Within PET-MAD-S 1.6 (machine-learned potential), Hf2ZrC2N (I4mm) is found to have a VRH shear modulus G of 165.2 GPa, a polycrystalline Young's modulus (Hill) of 393.8 GPa, an elastic stiffness constant C$_{11}$ of 419.1 GPa, an elastic stiffness constant C$_{12}$ of 151.4 GPa, an elastic stiffness constant C$_{13}$ of 69.73 GPa and an elastic stiffness constant C$_{33}$ of 498.4 GPa.

Within HSE06, CdCl$_{2}$ (R-3m) is found to have a computed direct gap E$_{g}$,dir of 5.016 eV. Experimentally, it has a band gap of 6.4 eV (single crystal, near-normal-incidence reflectance).

Within PBE, Na12In2CuAgO8 (Amm2) is found to have a ρ of 2.993 g/cm3, a mean nearest-neighbour distance of 2.180 Å, a cell parameter a of 4.585 Å, a length of lattice vector b of 13.84 Å, a lattice constant c of 14.08 Å and an average distance from the In site to its 2 nearest neighbors of 2.147 Å.

Within LDA, In4PAsSb2 (I-4) (+1.5% biaxial strain in the (001) plane) is found to have a (001) out-of-plane strain of -1.720 %.

Within PBEsol, Hf$_{2}$NbO$_{8}$Zr (Pmm2) (+2.4% strain applied along the [001] axis) is found to have a cell volume per atom of 10.9 Å³/atom.

Within PBE, a two-dimensional structure of CdCl$_{4}$Zn is found to have an IP of 7.93 eV.

Within AM05, CoHfLi$_{2}$P$_{2}$ (P-4m2) is found to have a computed E$_{g}$ of 0.00 eV.

HfWO5 (Pm) (-1.2% uniaxial strain along [001]) was studied in PBE, where its computed E$_{g}$ equals 0.75 eV.

Within r2SCAN, Fe$_{2}$O$_{10}$P$_{3}$ (P2$_{1}$/m) is found to have a magnetization M of 0.00 μB per atom.

Within vdW-DF, Bi$_{2}$Li$_{3}$Mg$_{2}$ (C2/m) is found to have a cell volume per atom of 25.1 Å³/atom.

F$_{2}$MnN$_{2}$Sr$_{2}$ (I4/mmm) (at 10 GPa) was studied in SevenNet-l3i5 (machine-learned potential), where its cell volume per atom equals 13.4 Å³/atom.

Within PBEsol, BiFe$_{2}$O$_{6}$Ru (R3) is found to have a cell volume per atom of 11.3 Å³/atom.